GaGe5NiY2 (Amm2) | DFT-r2SCAN | atomic volume: 19.2 A^3/atom
Co2In8Tc (Cmmm) | DFT-r2SCAN | atomic volume: 21.9 A^3/atom
LiNbO3-type O3PbZn | r2SCAN+rVV10 | atomic volume: 12.1 A^3/atom
Zr4CoCu (P4/mcc) | DFT-r2SCAN | atomic volume: 18.7 A^3/atom
Mn5O12Si3 (C2/c) | DFT-r2SCAN | atomic volume: 10.3 A^3/atom; vs lab value: Mn5O12Si3 (Ia-3d): volume = 10.40 Å³/atom (diffraction)
InNaTe2 (Ibam) | DFT-HSE06 | atomic volume: 32.1 A^3/atom; vs lab value: InNaTe2 (I4/mcm): volume = 31.53 Å³/atom (diffraction)
Bi6O12Pu (R-3) | DFT-r2SCAN | atomic volume: 16.1 A^3/atom
In2SeTe2 (Cc) | r2SCAN+rVV10 | atomic volume: 34.0 A^3/atom
CsBi2CuS4 (Cmc21) | DFT-r2SCAN | atomic volume: 27.0 A^3/atom; vs lab value: volume = 26.35 Å³/atom (diffraction)
CaHg5Pd (P4/mmm) | DFT-r2SCAN | atomic volume: 23.9 A^3/atom
NpAl4 (Imma) | DFT-r2SCAN | atomic volume: 19.0 A^3/atom
NbVP (Pnma) | r2SCAN+rVV10 | atomic volume: 13.9 A^3/atom